{"formula": "AlInN₃Y", "sg": "P3m1", "case": "zinc replacing aluminum, substituted fraction x = 1/9", "xc": "GGA-PBE", "computed largest eigenvalue gap in the neighborhood of the Fermi level [eV]": 1.671, "computed HOMO-LUMO gap [eV]": 0.000}
{"formula": "B₂InN₃", "sg": "R3̄c", "case": "isolated sheet, thickness 1 layer", "xc": "HSE06@PBE", "computed band gap [eV]": 4.33}
{"formula": "2H-tin disulfide", "case": "nitrogen replacing sulfur, (0001)-oriented, in-plane biaxial strain of +1.6%, 1 of 18 sites doped", "xc": "SevenNet-l3i5 (machine-learned potential)", "remark": "doubtful: it includes the strain energy of another functional's geometry", "substitution energy [eV]": 2.51}
{"formula": "2H-SSeW", "case": "isolated sheet, N = 2 layers", "xc": "PBE+D3(BJ)", "remark": "doubtful", "valence band maximum below the vacuum level [eV]": 4.29}
{"formula": "galena (PbS)", "sg": "Fm-3m", "case": "(001) surface, 14.8 Å film", "xc": "TPSS", "computed lowest direct bandgap [eV]": 0.787, "experiment": "bulk PbS (rocksalt, Fm-3m): smallest direct gap 0.41 eV (300 K)"}
{"formula": "BaIO₂Sc", "sg": "Cmcm", "xc": "GGA-PBEsol", "lattice parameter a [Å]": 6.043, "cell length b [Å]": 13.73, "length of lattice vector c [Å]": 5.654, "density ρ [g/cm3]": 4.831, "mean nearest-neighbour distance [Å]": 2.450, "min. internuclear distance [Å]": 2.022}
{"formula": "Al₃Cu", "sg": "P4/mmm", "xc": "r²SCAN+SOC", "electronic density of states near the Fermi level (within about 0.4 eV) [states/eV per atom]": 0.320}
{"formula": "Al2O3", "sg": "R3m", "xc": "PBE0@PBE", "computed lowest direct bandgap [eV]": 6.753, "experiment": "Al2O3 (α (sapphire), R-3c): band gap 8.8 eV"}
{"formula": "Cd5S2Se2Te", "sg": "I-4m2", "case": "(100) surface, 8.6 Å film", "xc": "r²SCAN", "surface formation energy [J/m2]": 0.35}
{"formula": "As₂GaIn₂P", "sg": "P4̄m2", "case": "neutral interstitial oxygen, 24 atoms/cell", "xc": "GGA-PBEsol", "maximum atomic displacement in the host lattice [Å]": 0.453}
{"formula": "CNTi₂", "sg": "R3̄m", "case": "(112̄0) surface plane, 4.5-Å-thick slab", "xc": "GGA-PBEsol", "mean nearest-neighbour distance [Å]": 2.068, "height difference between the highest and lowest nuclei in the film [Å]": 3.135, "min. internuclear distance [Å]": 2.028}
{"formula": "S₃Se₅Sn₄", "sg": "Pm", "xc": "PBE+D3(BJ)", "computed largest eigenvalue gap in the neighborhood of the Fermi level [eV]": 0.532, "computed HOMO-LUMO gap [eV]": 0.532}
{"formula": "Ge₇Si", "sg": "P3m1", "case": "neutral silicon antisite on the germanium site (site 7 of 7), 32 atoms/cell", "xc": "GGA-PBEsol", "mean outward relaxation of the nearest neighbours around the defect [Å]": -0.036, "maximum atomic displacement in the host lattice [Å]": 0.043}
{"formula": "CN₂NbZr₂", "sg": "Imm2", "case": "(010) surface plane, 9.1-Å-thick slab", "xc": "r²SCAN+rVV10", "remark": "doubtful: it includes the strain energy of another functional's geometry", "surface formation energy [J/m2]": 1.83}
{"formula": "C₅NbTa₂W₃", "sg": "P1", "xc": "optB88-vdW", "electronic density of states near the Fermi level (within about 0.4 eV) [states/eV per atom]": 0.413, "Nb₃W₃C₅–Ta₃W₃C₅ mixing energy (Cm endmembers as reference) [meV atom⁻¹]": 1.816}
{"formula": "rhombohedral Bi2Se3", "sg": "R-3m", "case": "sheet, 3 layers", "xc": "optB88-vdW", "computed band gap [eV]": 0.40, "experiment": "Bi2Se3 (tetradymite-type, 6 quintuple layers, R-3m): optical gap 0.5 eV (few layers, film, 6 layers, optical absorption)"}
{"formula": "Bi₄S₃Se₃", "sg": "Pm", "case": "isolated sheet, thickness 1 layer", "xc": "rVV10", "CBM depth below vacuum [eV]": 4.49}
{"formula": "Cs₂CuF₆", "sg": "Fm3̄m", "case": "neutral cesium monovacancy, 36 atoms/cell", "xc": "GGA-PBEsol", "mean outward relaxation of the nearest neighbours around the defect [Å]": 0.089, "maximum atomic displacement in the host lattice [Å]": 0.102}
{"formula": "tetragonal YOCl", "sg": "P4/nmm", "case": "(100) surface, 7.8 Å film", "xc": "GGA-PBE", "valence band maximum below the vacuum level [eV]": 6.20}
{"formula": "ilmenite-type ZnTiO3", "sg": "R-3", "case": "(0001) surface, 4.6 Å film", "xc": "PBE+U", "valence band maximum below the vacuum level [eV]": 5.69}
{"formula": "HfMoScVW₂", "sg": "Cm", "xc": "optB88-vdW", "cell volume per atom [Å³ per atom]": 17.8}
{"formula": "In₂SeTe", "sg": "R3m", "xc": "PET-OMAD-S+D3(BJ) (machine-learned potential)", "Hill-averaged shear modulus G_H [GPa]": 15.04, "E_VRH [GPa]": 38.71, "elastic stiffness coefficient c11 [GPa]": 59.80, "elastic stiffness coefficient c12 [GPa]": 23.05, "elastic stiffness coefficient c13 [GPa]": 15.50, "elastic stiffness coefficient c33 [GPa]": 47.54}
{"formula": "AgCa₂Ga", "sg": "Amm2", "case": "(010) surface plane, 8.2-Å-thick slab", "xc": "GGA-PBE", "WF [eV]": 2.29}
{"formula": "zinc-blende gallium nitride", "sg": "F4̄3m", "case": "phosphorus replacing nitrogen, substituted fraction x = 1/16", "xc": "HSE06@PBE", "computed largest eigenvalue gap in the neighborhood of the Fermi level [eV]": 2.454, "computed HOMO-LUMO gap [eV]": 2.454, "experiment": "undoped GaN (β, F-43m): band gap 3.23 eV (300 K, direct)"}
{"formula": "NiPdSi", "sg": "P6̄2m", "case": "(101̄0) surface plane, 5.3-Å-thick slab", "xc": "GGA-PBEsol", "WF [eV]": 4.62}
{"formula": "CoFe", "sg": "Cmmm", "case": "(010) surface plane, 12.1-Å-thick slab", "xc": "PET-OMat-S (machine-learned potential)", "surface formation energy [J/m2]": 2.30}
{"formula": "LiNa₃S₄", "sg": "P6̄m2", "case": "(112̄0) surface plane, 8.6-Å-thick slab", "xc": "vdW-DF", "remark": "doubtful: it includes the strain energy of another functional's geometry", "surface formation energy [J/m2]": 0.50}
{"formula": "nickel orthotellurate", "sg": "R3", "case": "nitrogen replacing oxygen (site 2 of 2), substituted fraction x = 1/24", "xc": "GGA-PBEsol", "remark": "not the ground state", "substitution energy [eV]": 2.75}
{"formula": "IrLaSi₃", "sg": "I4mm", "case": "neutral iridium monovacancy, 25 atoms/cell", "xc": "optB88-vdW", "electronic density of states near the Fermi level (within about 0.4 eV) [states/eV per atom]": 0.348}
{"formula": "B₂Co₂FeMn", "sg": "Fmm2", "xc": "r²SCAN", "magnetic moment per atom [μB/atom]": 1.14}
{"formula": "bismuth sulfoiodide", "sg": "Pnma", "case": "(010) surface plane, 8.3-Å-thick slab", "xc": "GGA-PBE", "valence band maximum below the vacuum level [eV]": 5.97, "experiment": "BiSI (Pnma): ionisation energy 6.1 eV (approximate; BiOI contamination observed on sample surface)"}
{"formula": "B₂MgS₆Sr₂", "sg": "C2/m", "case": "nitrogen replacing sulfur (3-fold site), substituted fraction x = 1/18", "xc": "SevenNet-l3i5 (machine-learned potential)", "substitution energy [eV]": 1.18}